In the lab, unstrained Ni2Ca (Fd-3m) shows a band gap of 0 eV (a metal, no gap). With LDA, we obtain for cubic Laves phase Ni$_{2}$Ca ((001) in-plane biaxial strain of +2.4%) a computed bandgap energy of 0.0 eV.

Calculations on a 2D slab of CdPSe$_{3}$ (+4% in-plane biaxial strain) with HSE06@PBE yield a computed bandgap energy of 1.9 eV.